DFT results

Ru (ruthenium) in P6_3/mmc, #194
functional: GGA-PBEsol
mean Fermi velocity: 5.230 10⁵ m/s

FeCoNi in Imm2, #44, under uniaxial strain of -0.5% in the [010] direction
functional: EAM (force field)
volume: 11.2 Å³ per atom

Ba2Ag2CTe in P-6m2, #187
functional: GGA-PBEsol
density: 6.604 g/cm³
mean distance to the nearest neighbour: 2.788 Å
lattice constant a: 4.494 Å
lattice constant c: 9.055 Å
mean distance from the Te site to its 3 nearest neighbours: 2.595 Å

YInAl2N4 in C2/m, #12
functional: GGA-PBEsol
volume: 10.8 Å³ per atom

Ba2CuMnF9 in P2_1, #4
functional: PBE+U
volume: 15.6 Å³ per atom

CaIn in Pm-3m, #221
functional: PBEsol+SOC
remark: doubtful
density of states within about 0.2 eV of the Fermi level: 0.489 states/eV per atom

SiSn in Pm-3m
functional: LDA
density of states within about 0.2 eV of the Fermi level: 0.552 states/eV per atom
mean Fermi velocity: 13.65 10⁵ m/s

Ni2SeO4 in P4122
functional: PBE+U
volume: 11.6 Å³ per atom

ZnO in F-43m
functional: r²SCAN
calculated band gap: 1.12 eV
expt.: band gap = 3.27 eV (zinc blende)

MgZnO2 in R-3m
functional: MACE-MPA-0 (machine-learned potential)
energy relative to the R3m structure: 27.70 meV/atom

HfSi (hafnium monosilicide) in Cmcm, #63
functional: GGA-PBE
volume: 17.7 Å³ per atom
expt.: HfSi (Pnma): volume = 16.97 Å³/atom (diffraction)

cesium silver antimony bromide double perovskite in Fm-3m, #225, (001) biaxial strain, ε_∥ = -3%, ε_⊥ = 0
functional: LDA
energy relative to the unstrained cell: 17.70 meV/atom
mean in-plane stress, positive in tension: -3.194 GPa